strontium hafnium copper antimonide (SrHfCu2Sb4) (No. 99), pressure: 4 GPa | PW91 | atomic volume 22 A^3/atom
chromium tungsten molybdenum nitride (Cr2WMoN4) (No. 156), -3.6% (0001) biaxial strain | PBE (remark: doubtful) | N(E) within ~0.4 eV of EF 0.547 states/eV per atom
Mo4Se7S, sheet, -1% biaxial strain in its plane | Stillinger-Weber (force field) | strain energy per atom 2.675 meV per atom | avg. in-plane σ2D (tension > 0) -1.399 N/m
Ge7Si9 (No. 6), -2.4% (010) biaxial strain | Tersoff (force field) | strain energy per atom 15.20 meV per atom | average in-plane normal stress (+ tensile, − compressive) -4.983 GPa
C7GeSnV7 (No. 156) | PBEsol | formation energy 0.2 eV atom⁻¹
indium gallium phosphide (In2GaP3) (No. 119), -2% (110) biaxial strain | HSE06@PBE | calculated electronic band gap 1.6 eV
PdPtS2Se2, two-dimensional (2D) nanosheet, both in-plane lattice constants changed by +1.6% | PBE | VBM depth below vacuum 5.4 eV
barium strontium oxide (BaSrO2) (No. 166), -3% (0001) biaxial strain | HSEsol | calculated electronic band gap 3.8 eV
gallium aluminum oxide (GaAlO3) (No. 161) | LDA | directionally averaged hole effective mass (harmonic mean) 1.447 mₑ
Mo2S3Se5W2 (No. 156), (0001) plane strained biaxially by +1.6%, remaining dimensions unchanged | GFN1-xTB (tight binding) | calculated smallest direct gap 0.557 eV
Al3La3N2O6 (No. 8), -1.2% axial strain in the [001] direction | PET-OMat-S (machine-learned potential) | atomic volume 15 A^3/atom
SeSn2Te (No. 166) | PET-MAD-S 1.6 (machine-learned potential) | lowest zone-center optical phonon frequency (negative if imaginary) -28.69 cm^-1
magnesium zinc oxide (MgZnO2) (No. 8) | BLYP | calculated smallest direct gap 2.022 eV [measured: MgZnO2 (alloy, P63mc): band gap = 4.5 eV (film)]
SiGe (I-4m2), -2.4% biaxial strain in the (001) plane | HSE06@PBE | calculated electronic band gap 0.8 eV [measured: Si0.5Ge0.5 (alloy, amorphous): optical gap = 1.45 eV (film, hydrogenated a-Si,Ge:H, about 50 at.% Ge, glow discharge, Tauc plot)]
CoGe2Pd3Si2 (No. 6) | LDA | atomic volume 14 A^3/atom
rhenium molybdenum oxide (ReMoO6) (No. 123), -2% axial strain in the [100] direction | PBEsol (remark: doubtful) | strain energy per atom 11.06 meV per atom
NiAs-type aluminum phosphide (No. 194) | PBEsol | atomic volume 16 A^3/atom
tin germanide (SnGe) (No. 187), +1% (11-20) biaxial strain | PBEsol | atomic volume 29 A^3/atom
Zr-Sn compound Zr3Sn (No. 225), under uniaxial strain of +4.5% in the [111] direction, other dimensions fixed | SevenNet-0 (machine-learned potential) (remark: without LO-TO splitting) | top zone-centre optical mode 139 cm^-1
tantalum tungsten oxide (TaW3O8) (No. 47) | TPSS | calculated electronic band gap 0.0 eV
Bi2Se2Te, two-dimensional (2D) nanosheet, both in-plane lattice constants changed by -2% | MACE-MPA-0+D3(BJ) (machine-learned potential) (remark: without LO-TO splitting) | top zone-centre optical mode 203 cm^-1
strontium zirconium ruthenium oxide (Sr2ZrRuO6) (No. 12), -2.4% axial strain in the [001] direction | PBE | atomic volume 13 A^3/atom
SrMg2CO (P3m1), -2.4% biaxial strain in the (10-10) plane | PBE+D3 | calculated electronic band gap 0.0 eV
GeHfO6Zn2 (No. 146) | GW (G0W0 from PBE) | calculated smallest direct gap 4.805 eV